Simulation summary

ZrTiO$_{4}$ in No. 119, +2.4% axial strain in the [110] direction by rigid-ion Morse (force field) => E(ε) − E(0) 4.419 meV per atom, applied uniaxial stress (σ > 0 for tension) 4.619 GPa
HgZn$_{3}$S$_{2}$Se$_{2}$ in No. 156 by PBE+D4 => elastic stiffness coefficient c$_{13}$ 41.64 GPa, elastic stiffness coefficient c$_{33}$ 116.8 GPa, elastic stiffness coefficient c$_{44}$ 20.40 GPa, polycrystalline Poisson's ratio ν (Hill average) 0.334, polycrystalline longitudinal sound velocity 4.101 km s⁻¹, shear sound speed (polycrystalline) 2.049 km s⁻¹
Hg$_{5}$SSe$_{4}$ in No. 119 by PBEsol => average volume per atom 28.3 A^3/atom
TaNbN$_{2}$ in No. 25, under biaxial strain of +3% in the (001) plane, other dimensions fixed by LDA => theoretical energy gap 0.00 eV
hexagonal La$_{2}$O$_{3}$, +2% (0001) biaxial strain by PBE => average volume per atom 16.9 A^3/atom; vs experiment: unstrained La2O3 (Ia-3): volume 18.62 Å³/atom (diffraction)
TiMoAlC in No. 164, +1% (0001) biaxial strain by PET-OMat-S (machine-learned potential) => minimum optical phonon frequency ω$_{min}$ at the Γ point (imaginary modes negative) 88.21 cm⁻¹
SnPBr in P3m1, at 2 GPa by GW (G₀W₀@LDA) => theoretical E$_{g}$ (direct) 1.765 eV
CuO, 2D slab by PBE => average DOS within approximately ±0.4 eV of the Fermi level 0.450 states/eV per atom
InGaN$_{2}$ in No. 156 by PBEsol => average volume per atom 13.4 A^3/atom
ScCu$_{2}$InO$_{4}$ in No. 164, +1% (0001) biaxial strain by HSE06 => theoretical E$_{g}$ (direct) 3.061 eV
SiC$_{4}$ in No. 160, -1% (0001) biaxial strain by MEAM (force field) => average volume per atom 7.0 A^3/atom
HfGe5N8 in I-4 by PET-OMat-S (machine-learned potential) => average volume per atom 12.4 A^3/atom
Ta$_{3}$Nb$_{2}$C$_{5}$ in No. 166, +0.5% (0001) biaxial strain by r2SCAN => theoretical energy gap 0.00 eV
Mo2Rh3 in P-3m1 by PBEsol => average volume per atom 14.4 A^3/atom
Ge$_{2}$MoCrTe$_{6}$, 2D slab, under an in-plane biaxial strain of -1% by LDA => magnetization M 0.57 μB per atom
NbC in No. 187 by PBE (remark: doubtful: it includes the strain energy of another functional's geometry) => energy difference ΔE vs. the rock salt (B1) structure 413.7 meV per atom
GaAlAsSb in No. 160 by PET-OMat-S (machine-learned potential) => average volume per atom 26.7 A^3/atom
1T-TiSe$_{2}$, +2% (0001) biaxial strain by r2SCAN+D3(BJ) => average volume per atom 22.3 A^3/atom; vs experiment: unstrained TiSe2 (P-3m1): volume 21.60 Å³/atom (diffraction)
MgZn3S4 in Pm, +1.2% uniaxial strain along [010] by PET-OMat-S (machine-learned potential) => E(ε) − E(0) 0.700 meV per atom, applied uniaxial stress (σ > 0 for tension) 0.884 GPa
GeVCSn in No. 156 by PET-OMat-S (machine-learned potential) (remark: not the ground state) => E$_{form}$ 0.65 eV/atom
hexagonal diamond Si in No. 194, under biaxial strain of +3.6% in the (0001) plane, other dimensions fixed by SCC-DFTB (tight binding) (remark: without LO-TO splitting) => ω$_{max}$(Γ) 491 cm⁻¹; vs experiment: unstrained Si (4-layer polytype, P63/mmc): highest zone-centre phonon 516 cm⁻¹ (powder, Raman at room temperature)
In$_{4}$GaAlP$_{6}$ in No. 8, -3% axial strain in the [100] direction by rVV10 => conduction-band effective mass 0.10 m0
GeSi$_{5}$C$_{5}$Sn in No. 156 by PBEsol => E$_{form}$ 0.20 eV/atom
SnGe$_{2}$SiO$_{8}$ in No. 12 by PBE+D3(BJ) (remark: doubtful: it includes the strain energy of another functional's geometry) => E$_{form}$ -1.79 eV/atom
MgInAlO$_{4}$ in No. 160 by PBEsol => average volume per atom 11.4 A^3/atom
TiRh$_{2}$Al in No. 123 by r2SCAN => average DOS within approximately ±0.2 eV of the Fermi level 0.782 states/eV per atom, mean Fermi velocity ⟨v$_{F}$⟩ 3.079 10⁵ m/s
TiO$_{2}$(B) in No. 12, +0.8% (001) biaxial strain by LDA (remark: doubtful) => hole eff. mass (directional harmonic avg.) 3.930 m0; vs experiment: unstrained TiO2 (anatase, I41/amd): hole mass 0.8 m_e
SmZnSi in No. 129, -4.5% axial strain in the [100] direction by PBE => magnetization M 2.01 μB per atom
MoB2 in P63/mmc by r2SCAN => elastic stiffness coefficient c$_{33}$ 889.2 GPa, elastic stiffness coefficient c$_{44}$ 254.8 GPa, melting temperature T$_{m}$ 1908 K, polycrystalline Poisson's ratio ν (Hill average) 0.185, polycrystalline longitudinal sound velocity 9.426 km s⁻¹, shear sound speed (polycrystalline) 5.858 km s⁻¹; vs experiment: MoB2 (AlB2 type (C32), P6/mmm): melting point 2375 °C, or 2648 K (incongruent, peritectic)
GaAlN$_{2}$ in No. 31 by PBE+D3(BJ) => theoretical E$_{g}$ (direct) 2.828 eV
cubic Cs3AlF6 in Fm-3m by PBE => average volume per atom 20.9 A^3/atom; vs experiment: volume 20.26 Å³/atom (diffraction)
AgCuBr$_{2}$ in No. 115 by vdW-DF-cx (remark: without LO-TO splitting) => ω$_{max}$(Γ) 164 cm⁻¹